- Li2TaNbS6 (No. 146), biaxially strained by +1% in the (0001) plane: PET-OMat-S (machine-learned potential) mean atomic volume 20 Å3/atom
- AuCuSn2 (P-3m1), -3% uniaxial strain along [1-100]: PBE unit cell dimension a 4.237 angstrom, cell length c 5.351 angstrom, calculated density 9.698 g/cm^3, mean distance to the closest neighbouring atom 2.709 angstrom, minimum first-shell distance around Sn 2.743 angstrom, longest Sn–neighbour distance in the first coordination sphere 2.876 angstrom [lab value: unstrained AuCuSn2 (P-3m1): a = 4.26, c = 5.269 Å (single crystal, X-ray diffraction)]
- WMoS2Se2 (No. 156), +2% (0001) biaxial strain, out-of-plane dimension fixed: PBE+D3(BJ) (remark: without LO-TO splitting) maximum zone-center phonon frequency (no LO-TO splitting) 429 1/cm
- In3P2As (P3m1), -1% biaxial strain in the (0001) plane: r2SCAN energy relative to the unstrained structure 2.380 meV atom⁻¹, average in-plane stress (tensile positive) -1.437 GPa
- InAlAsSb (No. 156), at a pressure of 4 GPa: CHGNet 0.3.0 (machine-learned potential) (remark: doubtful: it relaxed to a cell whose proportions differ from the given one's by over 8%) mean atomic volume 27 Å3/atom
- tetragonal diruthenium trisilicide: PBEsol conduction-band effective mass 1.44 m₀ [lab value: Ru2Si3 (orthorhombic, Pbcn): electron mass 3.9 m_e (derived from temperature dependence of transport, Hall mobility and Seebeck)]
- CuSnO3 (R-3): LDA electronic DOS in a window of about ±0.2 eV centered on the Fermi energy 0.523 states/eV per atom, spin polarization near the Fermi level -99.96 %, maximum site-projected spin moment 0.604 μ_B
- AuAgSn8 (No. 21), biaxially strained by +0.75% in the (001) plane: PBEsol (remark: doubtful) electronic DOS in a window of about ±0.2 eV centered on the Fermi energy 0.473 states/eV per atom, energy relative to the unstrained structure 0.803 meV atom⁻¹
- CoPt6Si (No. 123): SevenNet-0 (machine-learned potential) heat of formation -0.2 eV atom⁻¹
- AgPtCu6 (No. 187): PBEsol mean atomic volume 13 Å3/atom
- cubic BaSnO3 (Pm-3m): PBEsol calculated direct band gap 1.195 eV [lab value: smallest direct gap 3.5 eV (single crystal, onset of direct absorption, approximate, ellipsometry)]
- In3GaAs3Bi (No. 38): r2SCAN+D3(BJ)-ATM frequency of the lowest Γ-point optical mode (negative values denote imaginary frequencies) 18.87 1/cm
- VNbS4 (No. 65): MACE-MPA-0 (machine-learned potential) mean atomic volume 19 Å3/atom
- Mn (manganese metal) (No. 229), at a pressure of 6 GPa: PBEsol electronic DOS in a window of about ±0.2 eV centered on the Fermi energy 1.963 states/eV per atom, spin polarization near the Fermi level 32.19 %
- InAlO3 (No. 155): PBEsol polycrystalline shear modulus in the Voigt-Reuss-Hill approximation 90.13 GPa, aggregate Young's modulus Y (VRH) 235.2 GPa, c11 355.2 GPa, c12 169.8 GPa, c13 121.2 GPa
- LiOH (anhydrous lithium hydroxide) (No. 129), +0.75% axial strain in the [100] direction: HSE06@PBE calculated bandgap 6.1 eV
- WZ gallium(III) arsenide, biaxially strained by +2.4% in the (0001) plane: PBE+D3(BJ) frequency of the lowest Γ-point optical mode (negative values denote imaginary frequencies) 52.19 1/cm
- WMoN2 (No. 156), sheared by +5.4% between the [11-20] and [1-100] axes: rev-vdW-DF2 electronic DOS in a window of about ±0.2 eV centered on the Fermi energy 0.363 states/eV per atom
- HfZrSi2O8 (No. 119): LDA (remark: doubtful: it includes the strain energy of another functional's geometry) heat of formation -3.6 eV atom⁻¹
- Mg5CdO6 (Cm): LDA (remark: doubtful: it includes the strain energy of another functional's geometry) heat of formation -2.7 eV atom⁻¹
- NiO (nickel monoxide) (No. 166): PBE c44 93.76 GPa, maximum site-projected spin moment 1.350 μ_B, polycrystalline Poisson's ratio ν (Hill average) 0.327, isotropic aggregate V_P 6.654 km s⁻¹, polycrystalline transverse sound velocity 3.373 km s⁻¹, Debye characteristic temperature from elastic data 537.1 K [lab value: ordered moment 2 μB (rhombohedral, for Ni, neutron diffraction), Poisson's ratio 0.28 (single crystal, 298 K, Voigt-Reuss-Hill average of measured pseudocubic elastic constants), longitudinal speed of sound 6.58 km/s (trigonal, single crystal, 296 K, Hill average from single-crystal constants, ultrasonic pulse), transverse speed of sound 3.614 km/s (trigonal, single crystal, 300 K, Hill average from single-crystal constants, ultrasonic pulse), Debye temperature 579.2 K (trigonal, single crystal, 296 K, from elastic constants, ultrasonic pulse)]
- CdZnSSe (No. 160), in the HgZnSSe lattice: HSE06@PBE calculated bandgap 1.9 eV [lab value: Cd0.5Zn0.5S0.5Se0.5 (wurtzite, P63mc): band gap 2.45 eV (film, 300 K, optical transmission)]
- VP2 (C2/m): PBEsol calculated density 4.714 g/cm^3, mean distance to the closest neighbouring atom 2.355 angstrom, unit cell dimension a 8.380 angstrom, lattice constant b 3.064 angstrom, cell length c 7.095 angstrom, cell angle beta (conventional cell) 119.2 degrees [lab value: density 4.557 g/cm³ (X-ray), a = 8.463, b = 3.105, c = 7.169 Å (Rietveld refinement of powder XRD, on the paper's own axes)]
- VMoSe4, sheet: PBE total magnetic moment per atom 0.1 μB per atom